Task: estimate the SCAN result for rocksalt strontium monoxide (remark: without LO-TO splitting).
Answer: top zone-centre optical mode 235 cm⁻¹
When SrO (Fm-3m) is measured, the highest zone-centre phonon is 224 cm⁻¹.

Task: estimate the r²SCAN+D4 result for calcite-type iron(III) borate (space group R$\bar{3}$c, No. 167) (remark: without LO-TO splitting).
Answer: top zone-centre optical mode 1220 cm⁻¹

Task: estimate the rVV10 result for hausmannite (manganomanganic oxide) (remark: without LO-TO splitting).
Answer: top zone-centre optical mode 584 cm⁻¹
When Mn3O4 (I41/amd) is measured, the highest zone-centre phonon is 660 cm⁻¹ (tetragonal spinel, single crystal, 300 K, Raman scattering).

Task: estimate the rVV10 result for delafossite copper(I) ferrite (space group R$\bar{3}$m, No. 166) (remark: without LO-TO splitting).
Answer: top zone-centre optical mode 648 cm⁻¹
In the lab, CuFeO2 (R-3m) shows a highest zone-centre phonon of 692 cm⁻¹ (delafossite 3R rhombohedral, single crystal, 300 K, polarized micro-Raman).